Calculated properties

Within DFT-r2SCAN, WCu2Co in R-3m is found to have a density of states within about 0.2 eV of the Fermi energy of 0.655 states/eV per atom, a mean magnitude of the group velocity on the Fermi surface of 4.560 10⁵ m/s, a spin polarization near the Fermi level of -17.17 % and a maximum local spin moment of 1.958 μB.

Within PET-OMat-S (machine-learned potential), RhPdIn2 in P4/mmm (started as P4/mmm (form 2)) is found to have a K_0 of 126 GPa.

monoclinic SnAg2BaSSe3 in Cm was studied in DFT-PBEsol, where its formation energy per atom equals -0.71 eV per atom.

tetragonal AlIn4P3Sb2 in I-4m2 was studied in vdW-DF2, where its K_0 equals 40 GPa.

Within DFT-r2SCAN, tetragonal Ga2Ca3O6 in I4/mmm (+2% uniaxial deformation along [100], cell otherwise fixed) is found to have a median optical excitation energy of 8.904 eV, a strain energy per atom of 2.656 meV/atom and a σ (uniaxial, tension positive) of 3.817 GPa.

rhombohedral PdRuGe2Si2 in R-3m was studied in DFT-HSE06, where its computed E_gap equals 0.00 eV.

Within DFT-PBEsol, tetragonal ScTlCs2Cl6 in P4/mmm is found to have a formation energy per atom of -1.77 eV per atom.

cubic WPbCu6Se8 in F-43m was studied in PET-OMAD-S (machine-learned potential) (remark: without LO-TO splitting), where its highest optical phonon frequency at Γ equals 286 cm^-1.

Within mBEEF, cubic OsTa3 in Pm-3n (+1.5% [110] uniaxial strain) is found to have a volume per atom of 16.5 Å^3/atom.

Within PBEsol+D3, cubic CdMgRb2F6 in Fm-3m (biaxially strained by -1% in the (001) plane) is found to have an effective mass of electrons of 0.49 m₀.

tetragonal SnLaO2Br in I4mm was studied in DFT-r2SCAN, where its c13 equals 16.60 GPa, its c33 equals 15.30 GPa, its c44 equals 24.03 GPa, its ν_VRH equals 0.177, its longitudinal sound velocity v_l (polycrystalline) equals 3.288 km s⁻¹ and its polycrystalline shear wave velocity equals 2.060 km s⁻¹.

Within TASK, cinnabar-type mercury(II) oxide is found to have a computed smallest direct gap of 2.227 eV.

monoclinic MgBH5 in C2/c was studied in DFT-PBEsol, where its effective mass of electrons equals 0.58 m₀.

VCo3Ni2 in C2/m was studied in DFT-r2SCAN (remark: doubtful), where its density of states within about 0.2 eV of the Fermi energy equals 0.914 states/eV per atom, its spin polarization near the Fermi level equals -55.14 % and its maximum local spin moment equals 1.615 μB.

Within DFT-r2SCAN, MnFeIn in Pnma (remark: without LO-TO splitting) is found to have a highest optical phonon frequency at Γ of 239 cm^-1.

Within DFT-r2SCAN, monoclinic NiCu4Si2S7 in C2 (P = 6 GPa) is found to have a unit-cell edge length a of 11.38 Å, a lattice constant b of 5.070 Å, a cell length c of 8.023 Å, a crystallographic density D_x of 4.315 g cm⁻³, an average nearest-neighbor distance of 2.149 Å and a shortest center-to-vertex distance in the Ni coordination polyhedron of 2.217 Å. Measurements on NiCu4Si2S7 (C2) find a = 11.544, b = 5.319, c = 8.164 Å (powder X-ray diffraction, on the paper's own axes).

CdPb5S2Se4 in P1 (on the lattice of CdHg5S2Se4) was studied in DFT-HSE06, where its computed E_gap equals 0.80 eV.

rhombohedral Mo3V4 in R-3m was studied in DFT-PBEsol, where its computed E_gap equals 0.00 eV.

Within vdW-DF3-opt2, monoclinic GaAl3O4 in C2 is found to have an orientationally averaged effective hole mass (harmonic average) of 1.198 m₀.

tetragonal WMoO6 in P4mm (-2.4% uniaxial deformation along [110], cell otherwise fixed) was studied in DFT-PBEsol (remark: doubtful: two programs disagree under PBEsol), where its orientationally averaged effective hole mass (harmonic average) equals 2.580 m₀ and its strain energy per atom equals 13.52 meV/atom.

Within rev-vdW-DF2, monoclinic PtReS2Se2 in Pm is found to have a volume per atom of 19.5 Å^3/atom.

Within DFT-r2SCAN, tetragonal VCo2Si2 in I4/mmm (remark: doubtful: a missing or small moment may come from starting with too little spin, or none) is found to have a formation energy per atom of -0.26 eV per atom.

monoclinic B4N2PAs in Cm was studied in DFT-r2SCAN, where its crystallographic density D_x equals 3.968 g cm⁻³, its average nearest-neighbor distance equals 1.710 Å, its unit-cell edge length a equals 11.11 Å, its lattice constant b equals 2.946 Å, its cell length c equals 5.100 Å and its conventional unit cell angle β equals 117.3 °.

Within DFT (LDA), tetragonal CuPt4Ni3 in P4/mmm (+2% [001] uniaxial strain) is found to have a strain energy per atom of 2.387 meV/atom and a σ (uniaxial, tension positive) of 3.198 GPa.

cubic RhFeMnGe in F-43m (biaxially strained by -1.6% in the (111) plane) was studied in DFT-r2SCAN, where its density of states within about 0.2 eV of the Fermi energy equals 0.615 states/eV per atom, its mean magnitude of the group velocity on the Fermi surface equals 2.095 10⁵ m/s, its spin polarization near the Fermi level equals 69.35 %, its maximum local spin moment equals 3.323 μB, its m_L (most magnetic element) equals 0.026 μB and its strain energy per atom equals 8.029 meV/atom.

Within DFT-r2SCAN, Hf3ZrO8 in R-3m (at 5 GPa) is found to have an effective mass of electrons of 1.21 m₀.

Within DFT-r2SCAN, tetragonal Ni2Pd9Te in P4/mmm is found to have a density of states within about 0.4 eV of the Fermi energy of 1.103 states/eV per atom, a spin polarization near the Fermi level of -41.63 % and a maximum local spin moment of 0.963 μB.

monoclinic Bi4SrBaO12 in C2/m (biaxially strained by +0.8% in the (001) plane) was studied in DFT-r2SCAN, where its longest Bi–X distance (X = first-shell neighbor) equals 2.144 Å and its out-of-plane strain normal to (001) equals -0.887 %.

tetragonal RaLi2GeSe4 in I-42m (-0.8% [100] uniaxial strain) was studied in DFT-PBEsol, where its volume per atom equals 25.9 Å^3/atom.

orthorhombic Mg4SSe2Te in Pmm2 (P = 2 GPa) was studied in HSE06@PBE, where its computed E_gap equals 2.81 eV.

Within rMS-RPBEl, orthorhombic Ga2AlAgBa in Imm2 (at the lattice parameters of BaAgInGa2) is found to have a density of states within about 0.2 eV of the Fermi energy of 0.422 states/eV per atom.

Zr2Pd2InP in I-42d was studied in mBEEF, where its orientationally averaged effective hole mass (harmonic average) equals 0.660 m₀.